Within r2SCAN+U, NiMnTeO6 in P42nm (300 K) is found to have a lattice thermal conductivity (a) of 26 W/(m K), a lattice thermal conductivity (b) of 26 W/(m K) and a lattice thermal conductivity (c) of 31 W/(m K). RbVBr3 in P63cm (at 300 K) was studied in r2SCAN+U+rVV10, where its lattice thermal conductivity (a) equals 0.27 W/(m K), its lattice thermal conductivity (b) equals 0.27 W/(m K) and its lattice thermal conductivity (c) equals 1.3 W/(m K). TiVO3 in R-3 (300 K) was studied in r2SCAN+U, where its lattice thermal conductivity (a) equals 15 W/(m K), its lattice thermal conductivity (b) equals 15 W/(m K) and its lattice thermal conductivity (c) equals 17 W/(m K). Within r2SCAN+rVV10, WMo3Te2S6 in P-6m2 (600 K) (remark: metallic, and in good metals electrons carry most of the heat; the lattice part leaves out scattering by electrons, so may be too high) is found to have a lattice thermal conductivity of 24 W/(m K), an isotopically pure lattice thermal conductivity of 27 W/(m K), a lattice thermal conductivity in 100 nm grains of 14 W/(m K), a lattice thermal diffusivity of 12 mm²/s, an isochoric heat capacity of 2.03 MJ/(m³ K) and a heat capacity weighted anharmonic linewidth percent of frequency of 0.64. MgMnF4 in P21/c (300 K) was studied in r2SCAN+U, where its lattice thermal conductivity (a) equals 6.2 W/(m K), its lattice thermal conductivity (b) equals 5.8 W/(m K) and its lattice thermal conductivity (c) equals 6.9 W/(m K). Within r2SCAN+U, Cu2InCrO4 in P-3m1 (600 K) is found to have a lattice thermal conductivity of 14 W/(m K), an isotopically pure lattice thermal conductivity of 14 W/(m K), a lattice thermal conductivity in 100 nm grains of 8.0 W/(m K), a lattice thermal diffusivity of 4.3 mm²/s, an isochoric heat capacity of 3.14 MJ/(m³ K) and a heat capacity weighted anharmonic linewidth percent of frequency of 2.8. BaAl4O7 in Pnma (300 K) was studied in r²SCAN, where its lattice thermal conductivity equals 2.1 W/(m K), its isotopically pure lattice thermal conductivity equals 2.2 W/(m K), its lattice thermal conductivity in 100 nm grains equals 2.1 W/(m K), its lattice thermal diffusivity equals 1.0 mm²/s, its isochoric heat capacity equals 2.07 MJ/(m³ K) and its heat capacity weighted anharmonic linewidth percent of frequency equals 3.4. Ba2Ca2BiAsO in I4mm (600 K) was studied in r2SCAN+rVV10, where its lattice thermal conductivity (a) equals 1.6 W/(m K), its lattice thermal conductivity (b) equals 1.6 W/(m K) and its lattice thermal conductivity (c) equals 0.71 W/(m K). Zn3(AsO4)2 in P21/c (at 300 K) was studied in r²SCAN, where its lattice thermal conductivity equals 1.3 W/(m K), its isotopically pure lattice thermal conductivity equals 1.3 W/(m K), its lattice thermal conductivity in 100 nm grains equals 1.2 W/(m K), its lattice thermal diffusivity equals 0.51 mm²/s, its isochoric heat capacity equals 2.52 MJ/(m³ K) and its heat capacity weighted anharmonic linewidth percent of frequency equals 5.3. Within r2SCAN+rVV10, InGeTe3 in P-31m (at 300 K) is found to have a lattice thermal conductivity of 1.7 W/(m K), an isotopically pure lattice thermal conductivity of 1.8 W/(m K), a lattice thermal conductivity in 100 nm grains of 1.2 W/(m K), a lattice thermal diffusivity of 1.4 mm²/s, an isochoric heat capacity of 1.26 MJ/(m³ K) and a heat capacity weighted anharmonic linewidth percent of frequency of 2.7. When InGeTe3 (R-3) is measured, the thermal conductivity is 0.75 W/(m K) (polycrystal, 95% dense, 295 K, laser flash). Within r²SCAN, Ca2SiO4 (C2S) in P21/c (600 K) is found to have a lattice thermal conductivity (a) of 2.5 W/(m K), a lattice thermal conductivity (b) of 2.1 W/(m K) and a lattice thermal conductivity (c) of 2.4 W/(m K). Within r2SCAN+rVV10, Y2TeS2 in Immm (300 K) is found to have a lattice thermal conductivity (a) of 5.5 W/(m K), a lattice thermal conductivity (b) of 5.6 W/(m K) and a lattice thermal conductivity (c) of 3.3 W/(m K). Within r²SCAN, Ag2MnInS4 in I-4 (300 K) (remark: metallic, and in good metals electrons carry most of the heat; the lattice part leaves out scattering by electrons, so may be too high) is found to have a lattice thermal conductivity of 1.7 W/(m K), an isotopically pure lattice thermal conductivity of 1.7 W/(m K), a lattice thermal conductivity in 100 nm grains of 1.1 W/(m K), a lattice thermal diffusivity of 1.0 mm²/s, an isochoric heat capacity of 1.67 MJ/(m³ K) and a heat capacity weighted anharmonic linewidth percent of frequency of 2.9. Within r²SCAN, Na3LiPb2O6 in C2/m (300 K) is found to have a lattice thermal conductivity of 2.4 W/(m K), an isotopically pure lattice thermal conductivity of 2.4 W/(m K), a lattice thermal conductivity in 100 nm grains of 1.8 W/(m K), a lattice thermal diffusivity of 0.84 mm²/s, an isochoric heat capacity of 2.81 MJ/(m³ K) and a heat capacity weighted anharmonic linewidth percent of frequency of 7.4. MnGa2SeS3 in P1 (at 300 K) was studied in r²SCAN, where its lattice thermal conductivity equals 9.2 W/(m K), its isotopically pure lattice thermal conductivity equals 9.4 W/(m K), its lattice thermal conductivity in 100 nm grains equals 4.3 W/(m K), its lattice thermal diffusivity equals 5.5 mm²/s, its isochoric heat capacity equals 1.66 MJ/(m³ K) and its heat capacity weighted anharmonic linewidth percent of frequency equals 1.1. Within r²SCAN, NdZnPO in R-3m (at 600 K) is found to have a lattice thermal conductivity of 4.5 W/(m K), an isotopically pure lattice thermal conductivity of 4.5 W/(m K), a lattice thermal conductivity in 100 nm grains of 3.0 W/(m K), a lattice thermal diffusivity of 2.0 mm²/s, an isochoric heat capacity of 2.26 MJ/(m³ K) and a heat capacity weighted anharmonic linewidth percent of frequency of 4.1.